Ba(NO3)Cl (Pnma): theory against experiment

Density. Calculations give 4.07 g/cm³ with r2SCAN+rVV10 and 3.94 g/cm³ with r²SCAN. In the lab it is 4.64 g/cm³ (X-ray density, X-ray diffraction).

Volume. Calculations give 15.98 Å³/atom with r2SCAN+rVV10 and 16.49 Å³/atom with r²SCAN. In the lab it is 16.41 Å³/atom (302 K, diffraction).